Q: What does r2SCAN+U give for SrYMnFeO₆ (#146)?
A: The calculated Eg^dir is 2.29 eV.

Q: What does HSE06 give for Bi₂Se₃ (#58)?
A: The calculated Eg^dir is 0.79 eV.
As measured, Bi2Se3 (tetradymite, R-3m) has a band gap of 0.27 eV (298 K).

Task: estimate the r2SCANh result for LiAgTi2N2S2 (Pmm2).
Answer: calculated Eg^dir 1.29 eV, calculated band-gap energy (incl. SOC) 0.67 eV, volumetric mass density 4.47 g/cc and energy above the convex hull of competing phases 6 meV atom⁻¹

Task: estimate the r2SCAN+U result for Fe₂TiO₅ (#12).
Answer: calculated Eg^dir 2.62 eV
As measured, Fe2TiO5 (alloy, Cmcm) has a smallest direct gap of 2.16 eV (diffuse reflectance).

Q: What does HSE06 give for Pb₂FeRuO₆ (#12)?
A: The calculated Eg^dir is 1.71 eV.

Task: estimate the r2SCAN+rVV10 result for Au₅SbS₄ (#1).
Answer: calculated Eg^dir 1.28 eV

Task: estimate the HSE06 result for Mn2W2O9 (C2/c).
Answer: calculated Eg^dir 2.86 eV

Q: What does HSE06 give for Na2AgSiO4 (P4/nmm)?
A: The calculated Eg^dir is 1.93 eV.

Q: What does HSE06 give for Ca₂Cu₅Co₄AuGe₄O₂₄ (#16)?
A: The calculated Eg^dir is 1.45 eV.

Task: estimate the HSE06 result for TlAcS₂ (#123).
Answer: calculated Eg^dir 0.50 eV

Task: estimate the HSE06 result for Rb₃LuNb₂O₈ (#164).
Answer: calculated Eg^dir 6.09 eV

Task: estimate the HSE06 result for P2O5 (P21/m).
Answer: calculated Eg^dir 7.06 eV

Q: What does HSE06 give for CuIn4O3(OH)9 (P1)?
A: The calculated Eg^dir is 2.76 eV and the calculated band-gap energy (incl. SOC) is 2.62 eV.

Task: estimate the HSE06 result for Cs₂Au₂CdBi₂ (#72).
Answer: calculated Eg^dir 1.51 eV and calculated band-gap energy (incl. SOC) 1.35 eV

Task: estimate the r2SCAN result for LaF₃ (#176).
Answer: calculated Eg^dir 7.43 eV
Experiment gives LaF3 (P-3c1) an optical gap of 10.1 eV (295 K, synchrotron VUV absorption edge).

Task: estimate the HSE06 result for BaSrTc2O6 (P4/mmm).
Answer: calculated Eg^dir 2.86 eV, volumetric mass density 6.78 g/cc and energy above the convex hull of competing phases 6 meV atom⁻¹